{"formula": "Br2 C1 N2 Sr2", "sg": "C2/m, No. 12", "xc": "HSE", "calculated band gap [eV]": 5.19}
{"formula": "Ni4TiGeO8", "sg": "R3m", "xc": "HSE", "calculated band gap [eV]": 2.99}
{"formula": "Ba4 F6 O1", "sg": "P-42m, No. 111", "xc": "r²SCAN", "calculated band gap [eV]": 2.83}
{"formula": "4H-SiC", "xc": "HSE", "calculated band gap [eV]": 3.14, "observed": "band gap = 3.26 eV (4H, indirect)"}
{"formula": "Ba1 Mg1 O6 Sr1 W1", "sg": "F-43m, No. 216", "xc": "DD-r2SCANH with spin-orbit coupling", "calculated band gap [eV]": 5.26}
{"formula": "Cd1 Cu2 S3 Se1 Si1", "sg": "Cm, No. 8", "xc": "DD-r2SCANH with spin-orbit coupling", "calculated band gap [eV]": 2.22}
{"formula": "Bi2 Br1 La1 O4", "sg": "P21/c, No. 14", "xc": "HSE", "calculated band gap [eV]": 3.21}
{"formula": "In1 La3 Ru1", "sg": "Pm-3m, No. 221", "xc": "r²SCAN", "calculated band gap [eV]": 0.00}
{"formula": "Cs2 Te5", "sg": "Cmcm, No. 63", "xc": "HSE", "calculated band gap [eV]": 0.91}
{"formula": "B4 Ga8 O18", "sg": "Cm, No. 8", "xc": "DD-RSH-CAM with spin-orbit coupling", "calculated band gap [eV]": 7.06, "observed": "B4 Ga8 O18 (C2/m): band gap = 4.46 eV (powder, hydrothermal synthesis)"}
{"formula": "Na2 S3 Sn2", "sg": "C2/m, No. 12", "xc": "HSE", "calculated band gap [eV]": 1.69}
{"formula": "Fe1 O4 Sb1", "sg": "I41md, No. 109", "xc": "HSE", "calculated band gap [eV]": 2.86}
{"formula": "Ag1 Al3 As2 Se2", "sg": "P-4m2, No. 115", "xc": "DD-r2SCANH with spin-orbit coupling", "calculated band gap [eV]": 2.37}
{"formula": "Pd2SeI2", "sg": "I41/amd", "xc": "DD-r2SCANH with spin-orbit coupling", "calculated band gap [eV]": 1.53}
{"formula": "As2 Ba1 P1", "sg": "P-1, No. 2", "xc": "HSE", "calculated band gap [eV]": 0.00}
{"formula": "Al4 C5 Ta2", "sg": "R-3m, No. 166", "xc": "r²SCAN", "calculated band gap [eV]": 0.00}
{"formula": "SiH", "sg": "P-3m1", "xc": "HSE", "calculated band gap [eV]": 2.74}
{"formula": "Ga2Te2S", "sg": "Imm2", "xc": "r2SCAN+rVV10", "calculated band gap [eV]": 1.72}
{"formula": "orthorhombic Sb2O3", "sg": "Pccn, No. 56", "xc": "HSE", "calculated band gap [eV]": 3.19, "observed": "optical gap = 3.32 eV (taking the transition as direct, at an unstated temperature, by diffuse reflectance, on a powder)"}
{"formula": "Be1 Cd3 S4", "sg": "I-42m, No. 121", "xc": "GW (G0W0@HSE06)", "calculated band gap [eV]": 3.33}
{"formula": "Ba1 N2 Zr1", "sg": "P4/nmm, No. 129", "xc": "HSE", "calculated band gap [eV]": 2.07, "observed": "band gap = 1.97 eV (polycrystal, optical absorption edge)"}
{"formula": "Al2 H6 K2 O7", "sg": "Aea2, No. 41", "xc": "HSE", "calculated band gap [eV]": 6.40}
{"formula": "CrMn3", "sg": "Cm", "xc": "r²SCAN", "calculated band gap [eV]": 0.00}
{"formula": "Ba2 Cu1 O4 Sc1", "sg": "P4/mmm, No. 123", "xc": "HSE", "calculated band gap [eV]": 3.45}
{"formula": "Mg2 O3 Zn1", "sg": "P-3m1, No. 164", "xc": "r2SCANh", "calculated band gap [eV]": 4.89}
{"formula": "ordered In0.75Al0.25P", "sg": "P-43m, No. 215", "xc": "HSE", "calculated band gap [eV]": 2.07, "observed": "In0.75Al0.25P (alloy, P63mc): band gap = 2.05 eV (nanostructure, 300 K, cathodoluminescence)"}
{"formula": "Pb4TiO6", "sg": "Cc", "xc": "G0W0 with spin-orbit coupling", "calculated band gap [eV]": 3.32}
{"formula": "H6 Li1 Ru1 Y1", "sg": "F-43m, No. 216", "xc": "HSE", "calculated band gap [eV]": 4.05}
{"formula": "SrZrO3", "sg": "Pnma", "xc": "HSE", "calculated band gap [eV]": 5.33}
{"formula": "CuIn3P2S2", "sg": "P-4m2", "xc": "HSE", "calculated band gap [eV]": 1.02}
{"formula": "α-quartz-type BPO4", "xc": "HSE", "calculated band gap [eV]": 9.43}
{"formula": "Ag1 Sb1 Te1", "sg": "Pnma, No. 62", "xc": "r2SCANh", "calculated band gap [eV]": 0.21}